Calculated properties

We ran DFT (PBEsol) on AlBSF4 (#216) and found that its mean atomic volume is 11.5 A^3/atom. We ran DFT-LDA on Ga5AlN6 (#157) (uniaxially strained by +2% along [11-20]) and found that its hole effective mass (harmonic mean over directions) is 0.479 m_0. When PtAgSnSb (Pmn21) (on the lattice of CoAgSnSb) is calculated with r2SCAN meta-GGA, the electronic DOS in a window of about ±0.2 eV centered on the Fermi energy is 0.419 states/eV per atom. We ran DFT (PBE) on Ni3FeGaGe3 (#26) and found that its net magnetization is 0.13 μB/atom. We ran DFT (PBE) on ordered NiGe0.25Si0.75 (#6) and found that its electronic DOS in a window of about ±0.2 eV centered on the Fermi energy is 0.277 states/eV per atom. When Ba3GeS4 (#221) is calculated with DFT (PBEsol), the E_f is -1.49 eV atom⁻¹. When Nb2Mo3 (#12) is calculated with r2SCAN meta-GGA, the electronic DOS in a window of about ±0.2 eV centered on the Fermi energy is 0.524 states/eV per atom. When ordered HgS0.5Te0.5 (#156) is calculated with DFT (PBEsol) (remark: without LO-TO splitting), the highest optical phonon frequency at Γ is 237 cm^-1. We ran DFT-LDA on SrLaGaO4 (#107) and found that its hole effective mass (harmonic mean over directions) is 2.169 m_0. We ran RPBE on RbFeF3 (Pm-3m) (remark: not the ground state) and found that its net magnetization is 0.00 μB/atom. Experiment gives RbFeF3 (phase not stated) a saturation moment per atom of 0.103 μB (1.46 K, weak spontaneous moment). We ran HSE06@PBE on a sheet of Bi2Te3 and found that its theoretical smallest direct gap is 1.662 eV. We ran HSE06@PBE on Al3P2As (#156) (-3.6% strain along the [0001] axis, no transverse cell relaxation) and found that its theoretical smallest direct gap is 3.013 eV. We ran revPBE on FePdPtNi (#47) (at the lattice parameters of FeCoPtNi) and found that its electronic DOS in a window of about ±0.2 eV centered on the Fermi energy is 0.837 states/eV per atom, its Fermi velocity averaged over the Fermi surface is 3.298 10⁵ m/s, its near-E_F spin polarization is -55.73 % and its max. atomic spin moment m_s is 3.065 μ_B. We ran PET-MAD-S 1.6+D3(BJ) (machine-learned potential) on Bi5SbTe6 (#156) and found that its C44 is 22.26 GPa and its Poisson's ratio ν_H in the Hill approximation is 0.278. When β′-NbRu (external pressure of 15 GPa) is calculated with DFT (PBE) (remark: doubtful: the average over energy may be far from the value at the Fermi level itself, and can even change the other way), the electronic DOS in a window of about ±0.2 eV centered on the Fermi energy is 1.097 states/eV per atom. We ran DFT (PBEsol) on CsPbBr3 (Amm2) and found that its cell length a is 5.953 angstrom, its b-axis length is 11.48 angstrom, its lattice parameter c is 11.48 angstrom, its ρ_calc is 4.910 g/cm³, its mean nearest-neighbor separation is 3.104 angstrom and its shortest Br–neighbor distance in the first coordination shell is 2.963 angstrom. Experiment gives CsPbBr3 (orthorhombic, Pnma) a density of 4.86 g/cm³. We ran PET-OMat-S (machine-learned potential) on L12 Pt3Fe (#221) and found that its E_f is -0.21 eV atom⁻¹. Experiment gives Pt3Fe (Pm-3m) a formation enthalpy of -82.6 kJ/mol (give or take 0.024). We ran DFT (PBE) on ordered NiSe0.5Te0.5 (#164) (at the lattice parameters of Cr2SeTe) (remark: doubtful) and found that its electronic DOS in a window of about ±0.2 eV centered on the Fermi energy is 1.030 states/eV per atom and its near-E_F spin polarization is 2.15 %. We ran optB88-vdW on W3MoS2Se6 (#6) (uniaxially strained by +1.5% along [010]) (remark: doubtful) and found that its electron band mass is 0.60 m_0. When HgTe (#154) is calculated with GW (G0W0@PBE), the theoretical bandgap energy is 1.01 eV. When HgTe (F-43m) is measured, the band gap is 0 eV (a semimetal, at an unstated temperature). When rhombohedral BaTiO3 (R3m) (-3% biaxial strain in the (0001) plane) is calculated with PBE0, the theoretical smallest direct gap is 4.303 eV. Experimentally, unstrained BaTiO3 (P4mm) has a smallest direct gap of 3.05 eV (298 K, optical absorption). When HfVN2 (#123) (-3.6% strain along the [100] axis, no transverse cell relaxation) is calculated with r2SCAN meta-GGA (remark: not the ground state), the net magnetization is 0.49 μB/atom. We ran PET-OMat-S (machine-learned potential) on HfTa3C4 (#221) and found that its bulk modulus is 290 GPa. We ran DFT (PBEsol) on ordered Hf0.5Zr0.5C (#74) and found that its electronic DOS in a window of about ±0.4 eV centered on the Fermi energy is 0.154 states/eV per atom and its E − E(R-3m ordering) is 0.258 meV per atom.